DFT results

## Se$_{2}$Ti (Pbcn), (001) in-plane biaxial strain of -2.4%
DFT-PBEsol results
volume: 20.3 Å³ per atom
measured: unstrained Se2Ti (P-3m1): volume = 21.60 Å³/atom (diffraction)

## CGe (Ama2)
optPBE-vdW results
volume: 17.0 Å³ per atom

## ordered In$_{2}$Al$_{0.5}$Ga$_{0.5}$N$_{2}$Sb (P1)
MACE-MPA-0 (machine-learned potential) results
volume: 18.5 Å³ per atom

## Co$_{2}$CrGa (I4/mmm)
SevenNet-0 (machine-learned potential) results
volume: 11.8 Å³ per atom
measured: Co2CrGa (Fm-3m): volume = 12.23 Å³/atom (diffraction)

## C$_{3}$Nb$_{2}$V$_{2}$ (R3m)
PET-OMAD-S (machine-learned potential) results
volume: 10.9 Å³ per atom

## ordered K$_{0.5}$Na$_{0.5}$InSi (P4mm)
DFT-PBEsol results
volume: 26.1 Å³ per atom

## MgYPdSi2 (F222)
hybrid DFT (HSE06) results
volume: 17.8 Å³ per atom

## SrAgPO4 (Cmcm)
DFT (r2SCAN) results
volume: 14.1 Å³ per atom

## AlCuIrPd (F-43m), +0.5% [110] uniaxial strain
GAM results
volume: 13.8 Å³ per atom

## ordered Ba$_{0.5}$Sr$_{0.5}$LaAu$_{4}$ (Immm)
PET-OMat-S (machine-learned potential) results
volume: 26.5 Å³ per atom

## SiSn (Cm)
BEEF-vdW results
volume: 27.9 Å³ per atom

## Sr5CaGa4As8 (C2)
r²SCAN+D3(BJ) results
volume: 26.0 Å³ per atom

## ZrCu2In (Fm-3m)
PET-OMAD-S (machine-learned potential) results
volume: 15.9 Å³ per atom
measured: volume = 16.15 Å³/atom (diffraction)

## Cs$_{2}$F$_{5}$Mo (P4/mmm), (001) in-plane biaxial strain of -1.5%
r²SCAN+D3(BJ)-ATM results
remark: not the ground state
volume: 22.0 Å³ per atom

## Cu$_{3}$Ni (Pmmm)
PET-OMAD-S (machine-learned potential) results
volume: 11.0 Å³ per atom

## LaSe$_{2}$ (Immm), (010) in-plane biaxial strain of +0.75%
MACE-MPA-0 (machine-learned potential) results
volume: 29.9 Å³ per atom